C11H14O4 (P21, monoclinic) was studied in r²SCAN+rVV10, where its elastic constant (C46) equals -0.9 GPa.
Na3HO (P21/m, monoclinic) was studied in r²SCAN with spin–orbit coupling, where its r2SCAN gap with the coupling equals 2.67 eV.
Within r²SCAN shifted to the HSE06 gap, Rb2Be3Se4 (Ibam, orthorhombic) is found to have an onset of direct absorption at 1 per μm of 4.58 eV, a computed onset above band gap of 0.72 eV, an onset of direct absorption at 10 per μm of 4.98 eV, a direct absorption at 589 nm of 0.00 per μm and an efficiency of an ideal solar cell 0.5 μm thick by direct absorption of 0.0 %.
Within r²SCAN+rVV10, KAg3VSe4 (P-43m, cubic) is found to have a states at the Fermi level per eV per atom of its element (Ag 4d) of 0.031, a states at the Fermi level per eV per atom of its element (V 3d) of 1.06 and a states at the Fermi level per eV per atom of its element (Se 4p) of 0.11.
Mg3Ga4Al2 (C2/m, monoclinic) was studied in r²SCAN, where its permittivity at 633 nm (ε1) equals 11 and its permittivity at 633 nm (ε2) equals 37.
Within r²SCAN+rVV10, K3DyY2S6 (C2/m, monoclinic) is found to have a volume of 25.4 Å³/atom.
Ca6AgSi2 (Immm, orthorhombic) was studied in r²SCAN, where its nearest neighbours (Si–Si) equals 2.41 Å, its nearest neighbours (Ca–Si) equals 2.99 Å and its nearest neighbours (Ca–Ag) equals 3.27 Å.
Mg7In3 (C2/m, monoclinic) was studied in r²SCAN, where its width of hyperbolic range equals 0.00 eV and its mean interband ε2 from 800 to 2500 nm equals 65.
Within r²SCAN, xenotime HoPO4 is found to have a bulk modulus of 159 GPa. When it is measured, the bulk modulus is 152 GPa (zircon, single crystal, 300 K, high-pressure single-crystal XRD).
Within r²SCAN, HfNi4Ag (F-43m, cubic) is found to have a unscreened plasma energy of free electrons of 3.76 eV, a lowest plasmon of 8.99 eV, a plasmonic quality −ε1/ε2 at 633 nm of 0.59, a sunlight absorbed by an opaque piece of 37 %, a daylight through a 10 nm film of 26 % and a mean interband ε2 from 800 to 2500 nm of 57.
Within r²SCAN, Ta6Nb5Ir (Immm, orthorhombic) (remark: metallic, and in good metals electrons carry most of the heat) is found to have a bulk over shear modulus of 3.43, a longitudinal sound speed of 4.56 km/s, a transverse sound speed of 2.09 km/s, a mean sound speed of 2.35 km/s, a Debye temperature of 270 K and a minimum lattice thermal conductivity of 0.72 W/(m K).
La2Mg4NiIr (Amm2, orthorhombic) was studied in r²SCAN, where its states at Fermi level with spin-orbit coupling equals 0.62 per eV per atom and its cohesive energy with spin-orbit coupling equals 3.53 eV/atom.